Simulation summary

Compound; Symmetry; Case; Functional; V/N [Å³/atom]; expt.
NiIn2SnO6; P-6m2; ε_biax = +3.6% in the (0001) plane; PET-OMat-S (machine-learned potential); 13.5; -
GeSi3O8; Immm; -1.5% uniaxial strain along [010]; PET-OMat-S (machine-learned potential); 8.4; -
CsCl-type AlNi; -; -; r2SCAN meta-GGA; 11.7; volume 11.96 Å³/atom (diffraction)
rutile GeO2; P42/mnm; at 5 GPa; DFT (PBEsol); 9.2; GeO2 (P42/mnm) at ambient pressure: volume 9.20 Å³/atom (diffraction)
Ni2GeSi; Pmn21; +1% uniaxial strain along [100]; PET-OMAD-S (machine-learned potential); 12.5; -
AuCuAl4; Cccm; +2.4% strain applied along the [100] axis; DFT (PBEsol); 15.9; -
Hf2CoPtSi4; Pm; -; DFT-LDA; 15.0; -
ordered Sn0.5Ge0.5O; P4/nmm; ε_biax = +3% in the (001) plane; rev-vdW-DF2; 16.7; -
InScZnO4; R3m; -; LAK; 13.0; -
scandium orthoaluminate (ScAlO3); R32; R32-type order, 88% pairs of dissimilar atoms; rigid-ion Morse (force field); 10.1; ScAlO3 (Pnma): volume 9.30 Å³/atom (293 K, diffraction)
ZnSn3O4; P4mm; -; PET-OMAD-S+D3(BJ) (machine-learned potential); 15.8; -
ordered In0.25Ga0.75As; P-43m; -; PET-OMAD-S+D3(BJ) (machine-learned potential); 23.3; -
ordered Ge0.75Si0.25; P3m1; +2.4% strain applied along the [1-100] axis; GFN1-xTB (tight binding); 24.0; -
AuPdGa2; Fm-3m; -; MACE-MPA-0 (machine-learned potential); 16.4; -
ordered Cd0.5Zn0.5Te; P-4m2; -; DFT (PBEsol); 31.0; -
Zn7S6Se; Imm2; -; Stillinger-Weber (force field); 20.3; -
Ru3Co3Al2; P-6m2; -; SevenNet-l3i5 (machine-learned potential); 12.8; -
Fe2Pt3Ni3; P4mm; -2% strain applied along the [001] axis; DFT (PBEsol); 12.5; -
YInGaN3; C2/m; pressurized to 3 GPa; DFT (PBEsol); 12.1; -
Be; P63/mmc; -1.6% biaxial strain in the (0001) plane; AM05; 7.5; unstrained Be (P63/mmc): volume 8.11 Å³/atom (diffraction)
2H-CuGaO2; P63/mmc; +1% biaxial strain in the (0001) plane; r2SCAN meta-GGA; 11.1; unstrained CuGaO2 (R-3m): volume 11.32 Å³/atom (diffraction)
PbBi; P4/mmm; ε_biax = -3% in the (110) plane; DFT (PBE); 32.1; -
Pt3Si7; Im-3m; -; DFT-LDA; 15.5; -
tantalum monophosphide (TaP); P6_3/mmc; pressurized to 2.5 GPa; DFT (PBE); 15.6; -